Calculated properties

[DFT (PBEsol)] rhombohedral LuN2Zr (space group R-3m): density of states within about 0.2 eV of the Fermi energy = 0.232 states/eV per atom, average Fermi velocity = 8.403 10⁵ m/s, Voigt–Reuss–Hill shear modulus = 170.4 GPa, isotropic Young's modulus in the Voigt–Reuss–Hill (VRH) scheme = 409.8 GPa, elastic stiffness constant C11 = 453.9 GPa, elastic stiffness constant C12 = 110.6 GPa
[SevenNet-l3i5 (machine-learned potential)] RhNi2Al3 (space group P-3m1): ΔH_f = -0.81 eV atom⁻¹
[rSCAN] BiInSb2Se6 (space group Imm2) (remark: doubtful: it includes the strain energy of another functional's geometry): ΔH_f = -0.14 eV atom⁻¹
[DFT (PBEsol)] tetragonal AgScSe4Si (space group I-4): Θ_D (elastic) = 160.9 K
[r2SCAN+SOC] CuAu-type NiPt: density of states within about 0.2 eV of the Fermi energy = 1.037 states/eV per atom, max. atomic spin moment m_s = 0.891 Bohr magnetons, maximum magnitude of the site-projected orbital moment = 0.075 Bohr magnetons [expt.: Ni0.5Pt0.5 (alloy, Fm-3m): ordered moment 0.28 μB (for Ni, magnetic diffuse neutron scattering)]
[HSE12s] monoclinic HgPSb (space group Cm), -0.8% [010] uniaxial strain: density of states within about 0.2 eV of the Fermi energy = 0.049 states/eV per atom
[mBEEF] tetragonal MoPt2Zr3 (space group P4/mmm) (remark: doubtful: it includes the strain energy of another functional's geometry): ΔH_f = -0.77 eV atom⁻¹
[DFT (PBEsol)] orthorhombic RuSi2Zr2 (space group Immm), -1% [001] uniaxial strain: calculated bandgap = 0.00 eV
[SevenNet-l3i5 (machine-learned potential)] hexagonal Ni3Sn, -0.8% (10-10) biaxial strain: wavenumber of the lowest-lying optical phonon at the Brillouin zone centre (negative if imaginary) = 81.44 cm⁻¹
[HSE06 hybrid DFT] trigonal C4NbSi2Ta (space group P3m1), -1.5% (10-10) biaxial strain: volume = 11.9 Å³/atom
[PET-OMAD-S (machine-learned potential)] orthorhombic GeHfO8Sn2 (space group Cmm2): Voigt–Reuss–Hill shear modulus = 91.58 GPa, isotropic Young's modulus in the Voigt–Reuss–Hill (VRH) scheme = 238.8 GPa, ν_H = 0.304, longitudinal wave velocity of the polycrystalline aggregate = 6.624 km/s, aggregate shear-wave velocity V_S = 3.517 km/s, Θ_D (elastic) = 518.1 K
[DFT-LDA] rhombohedral CoGeLa2 (space group R3m): volume = 26.6 Å³/atom
[vdW-DF-cx] tetragonal CGa2Mn2Y (space group P4/mmm): net spin moment = 0.27 μ_B/atom
[DFT (PBEsol)] tetragonal B3CPd8 (space group P422) (remark: without LO-TO splitting): highest phonon wavenumber at q = 0 (without LO–TO splitting) = 428 cm⁻¹
[DFT (PBEsol)] CuPN2 (space group I-42d), +2.25% uniaxial strain along [110]: wavenumber of the lowest-lying optical phonon at the Brillouin zone centre (negative if imaginary) = 106.8 cm⁻¹, κ_L along the c axis at 300 K = 12.40 W/m-K
[DFT (PBEsol)] LuCuCd (space group P63/mmc) (remark: without LO-TO splitting): highest phonon wavenumber at q = 0 (without LO–TO splitting) = 182 cm⁻¹
[DFT (PBEsol)] tetragonal AsB2P (space group P-4m2): B_0 = 155 GPa
[r2SCAN meta-GGA] AgAu2TeSe3I (space group Cm), -1.5% uniaxial strain along [001]: wavenumber of the lowest-lying optical phonon at the Brillouin zone centre (negative if imaginary) = 20.71 cm⁻¹
[PET-OMat-S (machine-learned potential)] tetragonal AlCaIr2Zr (space group I-4m2): B_0 = 118 GPa
[r2SCAN meta-GGA] Ag2HgSiSe4 (space group Pmn21): hole effective mass m_h* harmonically averaged over directions = 0.712 m_0
[BLYP] cubic Ag3PS4 (silver thiophosphate) (space group P-43m): ΔH_f = -0.15 eV atom⁻¹
[WC] tetragonal ordered MgSe0.5Te0.5 (space group I-42d), +1.5% (100) biaxial strain: E(ε) − E(0) = 1.398 meV/atom, ⟨σ_∥⟩ (tension positive) = 0.500 GPa
[r2SCAN meta-GGA] monoclinic AlGa3S2Se2 (space group Pm) (remark: doubtful: it includes the strain energy of another functional's geometry): ΔH_f = -0.79 eV atom⁻¹
[HSE06 hybrid DFT] Zr6Al2GaC3 (space group C2/m), -3% biaxial strain in the (001) plane (remark: without LO-TO splitting): highest phonon wavenumber at q = 0 (without LO–TO splitting) = 646 cm⁻¹
[r2SCAN meta-GGA] cubic AgInLa4S8 (space group F-43m): ΔH_f = -1.85 eV atom⁻¹
[DFT (PBEsol)] trigonal Al2Fe3Ge (space group P-3m1): calculated density = 7.154 g/cm^3, ⟨d_NN⟩ = 2.435 Å, lattice constant a = 4.007 Å, lattice constant c = 4.911 Å, average Ge-site bond length (8 nearest neighbors) = 2.441 Å
[HSE06 hybrid DFT] cubic CrMoV2 (space group F-43m) (remark: without LO-TO splitting): highest phonon wavenumber at q = 0 (without LO–TO splitting) = 327 cm⁻¹
[EAM (force field)] tetragonal AgCuTiZr (space group P4mm): volume = 17.4 Å³/atom
[HSE06 hybrid DFT] Nb3CrC4 (space group Pm-3m): volume = 10.7 Å³/atom
[MACE-MPA-0 (machine-learned potential)] NbV7Ru4 (space group Cm): aggregate shear-wave velocity V_S = 3.524 km/s, Θ_D (elastic) = 488.4 K
[optPBE-vdW] tetragonal Cu4La3LuO4 (space group I4mm): ΔH_f = -1.97 eV atom⁻¹
[r2SCAN+rVV10] monoclinic SSe2TeW2 (space group Cm): calculated bandgap = 0.79 eV